Calculated properties

TaB2, (11-20) film, about 9 Å thick by GGA-PBEsol -> unit-cell edge length a 3.284 Å, b-axis lattice constant 5.351 Å, mean nearest-neighbour distance 1.978 Å, separation of the outermost nuclei along the surface normal 7.738 Å
AlGaTi2 (space group Pmmm, orthorhombic), neutral Ga vacancy, 32-atom cell by GGA-PBE -> mean radial displacement of the defect's first coordination shell (positive outward) -0.004 Å, largest host-atom relaxation distance 0.041 Å
SnGe2C3(010) slab (space group Imm2, orthorhombic), 5.0 Å film, hydrogen-capped by GGA-PBEsol -> calculated VBM–CBM gap 2.50 eV
GeSi4C (space group P3m1), (11-20) surface, 5.4 Å film by GGA-PBEsol -> surface energy 0.81 J/m²
GeSi5N8 (space group Pm), neutral N vacancy (site 1 of 8), 28-atom cell by GGA-PBE -> calculated energy of the lowest unoccupied state relative to the highest occupied state 0.000 eV
alpha-Ti2O3, neutral Ti interstitial, 40-atom cell by DFT-LDA (remark: doubtful) -> near-Fermi-level density of states (DOS, window half-width ≈ 0.4 eV) 0.577 states/eV per atom
Zr2Hf2CN3(11-20) slab (space group R3m, rhombohedral), 6.4 Å film by GGA-PBEsol (remark: doubtful) -> near-Fermi-level density of states (DOS, window half-width ≈ 0.2 eV) 0.466 states/eV per atom
In2Sc2YN5 (space group R-3m, rhombohedral), neutral In antisite on the Sc site, 30-atom cell by GGA-PBEsol -> mean radial displacement of the defect's first coordination shell (positive outward) 0.060 Å, largest host-atom relaxation distance 0.085 Å
HfZrO4 (space group I41/a), neutral O vacancy, 24-atom cell, from the pure elements by PW91 (remark: doubtful: it includes the strain energy of another functional's geometry) -> ΔEf 5.97 eV
CdKSb (space group P4/nmm, tetragonal), neutral Cd vacancy, 24-atom cell, from the pure elements by DFT-LDA (remark: doubtful: it includes the strain energy of another functional's geometry) -> ΔEf 1.35 eV
gamma-AlLiO2(001) slab, 9.4 Å film by GGA-PBE -> calculated lowest direct band-gap energy E_dir 3.829 eV
AlBN2(010) slab (space group Cm, monoclinic), 4.0 Å film by GGA-PBEsol -> ionization potential 4.83 eV
MgZnO2 (space group R-3m) by WC -> calculated largest eigenvalue gap in the neighborhood of the Fermi level 2.350 eV, calculated energy of the lowest unoccupied state relative to the highest occupied state 2.350 eV [expt.: MgZnO2 (alloy, P63mc): band gap = 4.5 eV (film)]
Al4CoRu (space group R-3m, rhombohedral), neutral Co antisite on the Al site (10-fold site), 24-atom cell by GGA-PBE -> near-Fermi-level density of states (DOS, window half-width ≈ 0.4 eV) 0.576 states/eV per atom, near-EF spin polarization -16.25 %, total spin magnetic moment of the cell 1.746 Bohr magnetons, largest local spin magnetic moment μ_spin 1.288 Bohr magnetons
Co2GeSi (space group P21), (001) surface, 9.0 Å film by rSCAN (remark: doubtful: it includes the strain energy of another functional's geometry) -> surface energy 2.01 J/m²
marcasite-type OsP2 (space group Pnnm) by GGA-PBE -> volume per atom 15.1 Å³/atom [expt.: volume = 14.64 Å³/atom (diffraction)]